DFT results

cubic iron monoaluminide (Pm-3m), -1.2% (001) biaxial strain by GGA-PBE -> volume 12 Å^3/atom; vs experimental value: unstrained FeAl (Pm-3m): volume = 12.32 Å³/atom (diffraction)
trigonal ZnCdSeTe (P3m1), +0.8% strain applied along the [11-20] axis by GGA-PBEsol (remark: without LO-TO splitting) -> highest Γ-point phonon frequency 184 1/cm
trigonal WNb6C2O5 (P3m1) by PET-OMAD-S (machine-learned potential) -> single-crystal elastic constant C11 370.6 GPa, single-crystal elastic constant C12 124.1 GPa, single-crystal elastic constant C13 40.79 GPa, single-crystal elastic constant C33 76.57 GPa, single-crystal elastic constant C44 -45.43 GPa
In2Sb4Te9, nanosheet by r²SCAN -> computed direct band gap 0.312 eV
monoclinic Pd2PtCoSi4 (Pm) by GGA-PBEsol -> volume 14 Å^3/atom
trigonal MoWS3Se (P3m1), -2.25% (0001) biaxial strain by PET-OMAD-S+D3(BJ) (machine-learned potential) -> volume 16 Å^3/atom
monoclinic Sn3GeSi2N8 (Pm) by MACE-MPA-0 (machine-learned potential) -> lowest zone-center optical phonon frequency (negative if imaginary) -70.10 1/cm
trigonal ordered Mg0.25Zn0.75O (P3m1) by AM05 -> computed direct band gap 1.364 eV; vs experimental value: Mg0.25Zn0.75O (alloy, wurtzite, P63mc): band gap = 3.8 eV (film, 300 K, optical absorption)
Cd7HgSe8 (P3m1) by r²SCAN -> volume 29 Å^3/atom
rhombohedral HfAl2PbO6 (R32) by MACE-MPA-0+D3(BJ) (machine-learned potential) -> volume 11 Å^3/atom
ε-GaTe (P-6m2) by HSE06@PBE -> computed energy gap 0.8 eV; vs experimental value: GaTe (monoclinic, C2/m): band gap = 1.7 eV
trigonal In2AuCu2 (P3m1), -2% (10-10) biaxial strain by r²SCAN -> DOS near EF (about ±0.2 eV) 0.244 states/eV per atom
TlTaSe4 (P-6m2) by r2SCAN+D3(BJ) -> ρ_calc 8.022 g/cm3, mean NN distance 2.706 Å, a-axis length 3.564 Å, c-axis length 13.19 Å, mean distance d_avg of the 6 nearest atoms from the Tl site 2.789 Å
orthorhombic Ga2InSb3 (C2221) by MACE-MPA-0 (machine-learned potential) -> volume 32 Å^3/atom
YNbO4 (P-4m2) by r²SCAN -> formation energy from the elements -3.3 eV per atom
HfZr4C2N3 (R-3m), +2.4% uniaxial strain along [0001] by GGA-PBE -> a-axis length 3.260 Å, c-axis length 41.08 Å, ρ_calc 8.027 g/cm3, mean NN distance 2.303 Å, shortest C–neighbor distance in the first coordination shell 2.312 Å, maximum distance from C to its first-shell neighbors 2.314 Å
trigonal ordered HgSe0.5Te0.5 (P3m1) by GGA-PBE -> volume 34 Å^3/atom
1T-tin disulfide, -1% strain applied along the [11-20] axis by PBE+D3(BJ) -> strain energy Es 0.815 meV per atom, stress along the uniaxial loading direction (positive for tension) -1.170 GPa
hexagonal ordered Cd0.5Zn0.5Se (P63mc), -3% (0001) biaxial strain by Stillinger-Weber (force field) -> strain energy Es 18.49 meV per atom, mean biaxial stress (tension positive) -3.905 GPa
monoclinic Ga2Al2As3Bi (Pm), -1% strain applied along the [100] axis by r2SCAN+D3(BJ) -> computed energy gap 0.0 eV
w-boron nitride by rev-vdW-DF2 -> total energy with respect to the P63/mmc structure 11.61 meV per atom
cubic strontium titanate, under 12 GPa by HSE03 -> computed direct band gap 3.420 eV; vs experimental value: SrTiO3 (perovskite, Pm-3m) at ambient pressure: smallest direct gap = 3.75 eV (ellipsometry)
orthorhombic Al6Mn (Cmcm) by GGA-PBE -> a-axis length 7.525 Å, cell length b 6.454 Å, c-axis length 8.845 Å, ρ_calc 3.353 g/cm3, mean NN distance 2.503 Å, shortest Al–neighbor distance in the first coordination shell 2.431 Å; vs experimental value: a = 7.552, b = 6.498, c = 8.87 Å (on the paper's own axes), density = 3.31 g/cm³ (X-ray density, X-ray diffraction)
In4Ga2As3Sb3 (C2), +2.4% uniaxial strain along [001], other dimensions held by PET-OMAD-S+D3(BJ) (machine-learned potential) -> strain energy Es 3.656 meV per atom, stress along the uniaxial loading direction (positive for tension) 1.717 GPa
B20 RuGe (P213) by GGA-PBE -> ρ_calc 9.850 g/cm3, mean NN distance 2.469 Å, a-axis length 4.893 Å, mean distance d_avg of the 13 nearest atoms from the Ru site 2.799 Å; vs experimental value: a = 4.85 Å (cubic)
monoclinic SnPbSSe (P21/m) by PET-OMAD-S (machine-learned potential) -> volume 26 Å^3/atom
monoclinic Li4GeCO6 (C2), under 16 GPa by GGA-PBEsol -> volume 8 Å^3/atom
rhombohedral ordered Ta0.5Nb0.5C (R-3m), +1% strain applied along the [11-20] axis by GGA-PBE -> DOS near EF (about ±0.2 eV) 0.340 states/eV per atom, average electron speed at the Fermi level 7.527 10⁵ m/s, strain energy Es 1.826 meV per atom, stress along the uniaxial loading direction (positive for tension) 5.050 GPa
orthorhombic vanadium(III) oxychloride (Pmmn), -0.8% (001) biaxial strain by LAK -> largest atomic spin magnetic moment 1.863 Bohr magnetons; vs experimental value: unstrained VOCl (Pmmn): ordered moment = 1.3 μB (for V, 2 K, neutron powder diffraction)
W2S3Se (P3m1) by optB88-vdW -> volume 19 Å^3/atom
monoclinic ordered Ge0.25Si0.75O2 (C2) by rigid-ion Morse (force field) -> volume 14 Å^3/atom
tetragonal Nb2CaPbO6 (P4/mmm) by LDA (VWN) -> computed energy gap 0.0 eV